Simulation summary

HSE06@PBE predicts that Ba3SrMo4O16 (space group P1) has a calculated width of the largest electronic gap close to EF of 5.835 eV and a calculated energy gap between occupied and unoccupied states of 5.835 eV. DFT (PBEsol) gives a sheet of Sc2Ge2Se5 (space group P-3m1) (2 layers) a calculated bandgap of 0.8 eV. DFT (PBEsol) predicts that a neutral C vacancy in rock-salt TaC (space group Fm-3m) (32-atom cell, C-rich) has a formation energy E_f of 0.7 eV. AM05 gives the (112̄0) surface of CoRhAl (space group P3m1) (6.7 Å thick film) a WF of 4.1 eV. DFT (PBE) predicts that ordered Sr₀.₅Ca₀.₅Al₂Si₂ (space group P2/m) has a mean density of states in a window of roughly ±0.4 eV centred on EF of 0.132 states/eV per atom. DFT (r2SCAN) gives Al₆P₂SbAs₃ (space group Cm) (remark: doubtful) a directionally averaged hole effective mass (harmonic mean) of 0.312 m_0. HSEsol gives an As-on-S substitution (AsS) (site 2 of 2) in 4H-tin disulfide (space group P6₃mc) (sublattice concentration 1/16) (remark: doubtful) a calculated width of the largest electronic gap close to EF of 0.452 eV and a cell spin magnetic moment of 1 Bohr magnetons. In the lab, undoped SnS2 (4-layer polytype, P63mc) shows a band gap of 2.22 eV (optical absorption). DFT (r2SCAN) gives WTi₃C₄ (space group R3̄m) a unit-cell parameter a of 3.060 Å and a unit-cell parameter c of 30.09 Å. DFT (PBEsol) gives a neutral O vacancy (VO) (site 2 of 2) in ordered LiTa₀.₅Nb₀.₅O₃ (space group R3) (40-site supercell) an average outward breathing displacement of the defect's nearest neighbours of 0.054 Å and a largest displacement of a host atom of 0.130 Å. DFT (LDA) gives In substituting for Sr in cubic SrF2 (space group Fm-3m) (1 in 8) (remark: doubtful: it includes the strain energy of another functional's geometry) a substitution energy of 6.4 eV. DFT (PBE) gives Sb substituting for Si (site 1 of 2) in GeSi2N4 (space group Cc) (1 in 8) a unit-cell parameter a of 6.636 Å, a lattice constant b of 9.552 Å, a unit-cell parameter c of 5.813 Å, a mean dopant–neighbour distance over the 4 closest atoms of 2.120 Å and a relative variation of the volume per atom of 5.022 %. WC gives B1 yttrium phosphide a B0 of 92 GPa. hybrid DFT (HSE06) predicts that α-cristobalite silica (space group P4₁2₁2) has a calculated direct gap Eg,dir of 7.359 eV. Measurements on SiO2 (P42/mnm) find an optical gap of 8.75 eV (single crystal, 290 K, optical absorption threshold). PBE+D3(BJ) predicts that a Sc-on-W substitution (ScW) (site 2 of 2) in W₃HfS₈ (space group P6̄m2) (sublattice concentration 1/9) has a unit-cell parameter a of 3.275 Å, a unit-cell parameter c of 23.99 Å, a mean dopant–neighbour distance over the 6 closest atoms of 2.541 Å and a relative variation of the volume per atom of 1.729 %. DFT (r2SCAN) predicts that HfTaNb₂N₄ (space group P3m1) has a mean density of states in a window of roughly ±0.4 eV centred on EF of 0.227 states/eV per atom. DFT (r2SCAN) predicts that a sheet of PtP2SnSe6 (space group C2) (1 layer) has a conduction band minimum below the vacuum level of 4.5 eV. rVV10 gives a neutral Mo vacancy (VMo) in ordered Mo₀.₅W₀.₅Te₂ (space group P1̄) (24 atoms per supercell, pure elements as reference) (remark: doubtful) a formation energy E_f of 2.7 eV. SevenNet-l3i5 (machine-learned potential) gives ordered Sn₀.₇₅Ge₀.₂₅O (space group I4mm) (remark: doubtful: it includes the strain energy of another functional's geometry) an E_f of -1.2 eV/atom. PET-OMAD-S (machine-learned potential) gives the (100) surface of ordered Mg₀.₅Zn₀.₅O (space group Pmn2₁) (6.6 Å thick film) an E_surf of 1.2 J m-2. revPBE+D3(BJ) predicts that the (101̄0) surface of 2H-gallium arsenide (6.9 Å thick film) has an ionization energy of 4.8 eV. When GaAs (F-43m) is measured, the ionisation energy is 5.47 eV (vacuum-cleaved surface). DFT (LDA) gives W₂MoSi₆ (space group Fmmm) a mean density of states in a window of roughly ±0.4 eV centred on EF of 0.124 states/eV per atom. DFT (r2SCAN) predicts that the (111) surface of CaCd₃ (space group Pm3̄m) (7.9 Å thick film) (remark: doubtful: it includes the strain energy of another functional's geometry) has an E_surf of 0.5 J m-2. DFT (LDA) gives TeSe (space group C2) an enthalpy of mixing ΔH_mix with respect to pure P3121 tellurium and P3121 selenium of -16.99 meV/atom. HSEsol gives ordered W₀.₇₅Mo₀.₂₅S₁.₂₅Te₀.₂₅Se₀.₅ (space group Pm) a calculated bandgap of 1.3 eV. DFT (LDA) predicts that a neutral S vacancy (VS) in molybdenite (molybdenum disulfide) (space group P6₃/mmc) (24-atom cell, S-rich growth conditions) (remark: doubtful: it includes the strain energy of another functional's geometry) has a formation energy E_f of 3.5 eV. r2SCAN+rVV10 gives the (110) surface of bcc tantalum (11.6 Å thick film) a WF of 4.9 eV. Measurements on it find a work function of 4.76 eV (bcc, (110) face, mean of published values). WC gives BeZnS₂ (space group P3m1) (with -3% equibiaxial strain applied parallel to (0001)) a calculated width of the largest electronic gap close to EF of 2.755 eV and a calculated energy gap between occupied and unoccupied states of 2.755 eV. r2SCAN+SOC gives a two-dimensional crystal of HfTaSe₄ (space group C2/m) (4-layer-thick film) a mean density of states in a window of roughly ±0.2 eV centred on EF of 0.366 states/eV per atom. DFT (PBE) predicts that tin dioxide (space group P4₂/nmc) has a cell volume per atom of 12 Å³/atom. As measured, SnO2 (P42/mnm) has a volume of 11.97 Å³/atom (diffraction). DFT (PBEsol) gives N substituting for O (site 2 of 7) in LaTa3O9 (space group C2/m) (1 in 18) a unit-cell parameter a of 16.67 Å, a lattice constant b of 5.531 Å, a unit-cell parameter c of 9.722 Å, a mean dopant–neighbour distance over the 2 closest atoms of 1.963 Å and a relative variation of the volume per atom of 0.795 %. PET-OMAD-S (machine-learned potential) gives TiTaSi₄ (space group F222) an E_f of -0.6 eV/atom. DFT (PBEsol) gives the (101̄0) surface of CoCu (space group P6₃/mmc) (8.5 Å thick film) (remark: doubtful: the average over energy may be far from the value at the Fermi level itself, and can even change the other way) a mean density of states in a window of roughly ±0.2 eV centred on EF of 0.940 states/eV per atom and a degree of spin polarisation around EF of -61.83 %.